DFT results

When orthorhombic barium titanate (+2% strain applied along the [010] axis) is calculated with MACE-MPA-0 (machine-learned potential), the volume is 13.7 Å³/atom. In the lab, unstrained BaTiO3 (Amm2) shows a volume of 12.87 Å³/atom (diffraction).
When Hf2ZrNbO8 (space group R3m) (on the lattice of Hf2ZrGeO8) is calculated with PBE, the computed band gap is 0.00 eV.
When cubic titanium monofluoride (space group F-43m) (external pressure of 10 GPa) is calculated with MACE-MPA-0 (machine-learned potential), the enthalpy relative to the P42/mmc structure is 329.9 meV/atom.
We ran PBEsol on orthorhombic SnWO5 (space group Pmn21) and found that its electron effective mass is 0.65 m_e.
When monoclinic ordered VTa0.5Nb0.5O4 (space group C2/m) (-1.5% (100) biaxial strain) is calculated with LDA, the computed band gap is 0.00 eV.
When GaAl3As4 (space group Cc) is calculated with r2SCAN, the density is 4.091 g/cm³, the mean distance to the nearest neighbour is 2.456 Å, the lattice constant a is 13.90 Å, the lattice constant b is 8.026 Å, the lattice constant c is 6.951 Å and the β of the conventional cell is 109.5 °.
When ZrSnS4 (space group P-3m1) (on the lattice of VSnS4) is calculated with PBE, the computed smallest direct gap is 1.073 eV.
When InGaSeTe (space group P-3m1) (+2% biaxial strain in the (0001) plane) is calculated with MACE-MPA-0+D3(BJ) (machine-learned potential), the volume is 30.4 Å³/atom.
When trigonal Ni5Cu3Sn4 (space group P3m1) is calculated with SevenNet-0 (machine-learned potential) (remark: doubtful: it relaxed to a cell whose proportions differ from the given one's by over 8%; without LO-TO splitting), the highest zone-center phonon is 261 cm-1.
When rhombohedral InB6P2Sb5 (space group R3m) is calculated with revTPSS, the density of states within about 0.4 eV of the Fermi level is 0.163 states/eV per atom.
When tetragonal Pr2ZnO4 (space group I4/mmm) is calculated with PBEsol, the volume is 13.3 Å³/atom.
When tetragonal chalcocite (copper(I) sulfide) (-0.5% strain applied along the [110] axis) is calculated with PET-OMat-S (machine-learned potential) (remark: without LO-TO splitting), the highest zone-center phonon is 311 cm-1.
When AgInGe2O6 (space group R-3) is calculated with PW91 (remark: doubtful: it includes the strain energy of another functional's geometry), the formation energy is -1.33 eV/atom.
When monoclinic ordered YSc0.5In0.5N2 (space group P2/m) (-1% (010) biaxial strain) is calculated with PBEsol, the lattice constant a is 5.687 Å, the lattice constant b is 3.364 Å, the lattice constant c is 5.760 Å, the density is 6.330 g/cm³, the mean distance to the nearest neighbour is 2.317 Å and the shortest distance from In to its first shell of neighbours is 2.340 Å.
When tetragonal Sr2RuTiO6 (space group P4/mmm) (+1.6% equibiaxial strain in (001), other strain components zero) is calculated with PBE (remark: doubtful), the largest spin moment on one atom is 0.501 μB.
We ran LDA on alpha-lithium aluminate (+1% (11-20) biaxial strain) and found that its volume is 7.9 Å³/atom. In the lab, unstrained LiAlO2 (P41212) shows a volume of 10.52 Å³/atom (diffraction).